Simulation summary

DFT (r2SCAN) run on GaPSSe3 [P1] (remark: without LO-TO splitting) finished: highest zone-center phonon frequency = 507 cm⁻¹
BEEF-vdW run on ZnSr2O3 [Immm, #71] (remark: without LO-TO splitting) finished: highest zone-center phonon frequency = 501 cm⁻¹
DFT-PBEsol run on In3As2 [R-3m, #166] (remark: without LO-TO splitting) finished: highest zone-center phonon frequency = 146 cm⁻¹
hybrid DFT (HSE06) run on SiC [P3m1] (remark: without LO-TO splitting) finished: highest zone-center phonon frequency = 958 cm⁻¹ [experiment: SiC (3C (zinc blende), F-43m): highest zone-centre phonon 797.5 cm⁻¹ (292 K, FTIR reflectance)]
MACE-MPA-0 (machine-learned potential) run on Y5AlSb6 [R3] (remark: without LO-TO splitting) finished: highest zone-center phonon frequency = 227 cm⁻¹
PET-MAD-S 1.6 (machine-learned potential) run on In4CuNi [P4/mmm, #123], at 6 gigapascals (remark: without LO-TO splitting) finished: highest zone-center phonon frequency = 215 cm⁻¹
Stillinger-Weber (force field) run on HgCd5Se3Te3 [P3m1, #156] (remark: without LO-TO splitting) finished: highest zone-center phonon frequency = 242 cm⁻¹
DFT (LDA) run on Cu5Ge [R32, #155] (remark: without LO-TO splitting) finished: highest zone-center phonon frequency = 285 cm⁻¹
PET-OMat-S (machine-learned potential) run on In2Al3As3Bi2 [R3m, #160] (remark: without LO-TO splitting) finished: highest zone-center phonon frequency = 324 cm⁻¹
r²SCAN+D3(BJ) run on Al3Ga3TeSe2S3 [P31m, #157], +2% (0001) biaxial strain, out-of-plane dimension fixed (remark: without LO-TO splitting) finished: highest zone-center phonon frequency = 412 cm⁻¹
PET-OMat-S (machine-learned potential) run on PtRhFeV [Pmmm, #47] (remark: without LO-TO splitting) finished: highest zone-center phonon frequency = 222 cm⁻¹
DFT-PBEsol run on Au4NiMg2 [I4/mmm, #139] (remark: without LO-TO splitting) finished: highest zone-center phonon frequency = 297 cm⁻¹
GFN1-xTB (tight binding) run on PbSn2Si5 [P-42m, #111] (remark: without LO-TO splitting) finished: highest zone-center phonon frequency = 414 cm⁻¹
PET-OMat-S (machine-learned potential) run on L21 Fe2TiGe (remark: without LO-TO splitting) finished: highest zone-center phonon frequency = 282 cm⁻¹
PET-OMat-S (machine-learned potential) run on Au4Nb3TaLa2 [C222, #21], at the lattice parameters of La2TaNb3Ir4 (remark: without LO-TO splitting) finished: highest zone-center phonon frequency = 245 cm⁻¹
hybrid DFT (HSE06) run on TaCa2RbO5 [Immm, #71] (remark: without LO-TO splitting) finished: highest zone-center phonon frequency = 747 cm⁻¹
DFT (r2SCAN) run on Ag2SrS2 [I41/amd, #141], ε_[110] = +1%, uniaxial (remark: without LO-TO splitting) finished: highest zone-center phonon frequency = 339 cm⁻¹
rVV10 run on VTe2 (vanadium ditelluride) [P63mc, #186] (remark: without LO-TO splitting) finished: highest zone-center phonon frequency = 254 cm⁻¹
DFT-PBEsol run on Mn3VNb2 [P4/mmm, #123], (110) plane strained biaxially by +1% (remark: without LO-TO splitting) finished: highest zone-center phonon frequency = 330 cm⁻¹
DFT-PBEsol run on open-framework silicon (Si24) [Cmcm, #63], ε_[010] = +0.8%, uniaxial (remark: without LO-TO splitting) finished: highest zone-center phonon frequency = 523 cm⁻¹ [experiment: unstrained Si (diamond, Fd-3m): highest zone-centre phonon 520.2 cm⁻¹ (single crystal, 298 K, Raman scattering)]
PET-MAD-S 1.6 (machine-learned potential) run on PbBaF2Br2 [P4mm, #99] (remark: without LO-TO splitting) finished: highest zone-center phonon frequency = 265 cm⁻¹
MACE-MPA-0 (machine-learned potential) run on SrRuO3 [I4/mcm], +1% uniaxial strain along [001] (remark: without LO-TO splitting) finished: highest zone-center phonon frequency = 589 cm⁻¹
DFT (r2SCAN) run on PdNi2Ge4 [R-3m], +3% biaxial strain in the (0001) plane (remark: without LO-TO splitting) finished: highest zone-center phonon frequency = 266 cm⁻¹
PET-MAD-S 1.6 (machine-learned potential) run on Sn2ZrTiAs2 [P4mm, #99] (remark: without LO-TO splitting) finished: highest zone-center phonon frequency = 231 cm⁻¹
DFT-PBEsol run on Nb3Ta2TiN6 [P3m1, #156] (remark: without LO-TO splitting) finished: highest zone-center phonon frequency = 631 cm⁻¹
r²SCAN+D3(BJ) run on ZrHfS3Se [Pm, #6], ε_[001] = -1%, uniaxial (remark: without LO-TO splitting) finished: highest zone-center phonon frequency = 322 cm⁻¹
DFT (r2SCAN) run on GaTi2N [R-3m, #166], under +2.25% shear between [1-100] and [0001] (remark: without LO-TO splitting) finished: highest zone-center phonon frequency = 601 cm⁻¹
HSE06+D3 run on VSbO5 [P4/nmm, #129] (remark: without LO-TO splitting) finished: highest zone-center phonon frequency = 1100 cm⁻¹
DFT-PBEsol run on BiSnCu [F-43m, #216] (remark: without LO-TO splitting) finished: highest zone-center phonon frequency = 113 cm⁻¹
SevenNet-l3i5 (machine-learned potential) run on NiV [P21/m, #11], ε_[010] = +0.8%, uniaxial (remark: without LO-TO splitting) finished: highest zone-center phonon frequency = 274 cm⁻¹
DFT-PBEsol run on Al2GaIrSc3Ge2 [Amm2, #38] (remark: without LO-TO splitting) finished: highest zone-center phonon frequency = 378 cm⁻¹
r²SCAN+D3(BJ) run on HfZn6O8 [Fm-3m, #225] (remark: without LO-TO splitting) finished: highest zone-center phonon frequency = 657 cm⁻¹